Task: estimate the PBE result for a sheet of BiSc3Se2Te3S.
Answer: mean nearest-neighbor separation 2.732 Å, distance between the outermost atomic planes 6.930 Å, unit-cell edge length a 4.022 Å, unit-cell edge length b 7.084 Å, mean bond length at the Te site for 3-fold coordination 2.907 Å and mean bond length at the S site for 3-fold coordination 2.519 Å

Task: estimate the PBEsol result for α-Ga2O3 [R-3c].
Answer: average volume per atom 9.7 Å3/atom
Measurements on Ga2O3 (C2/m) find a volume of 10.44 Å³/atom (273 K, diffraction).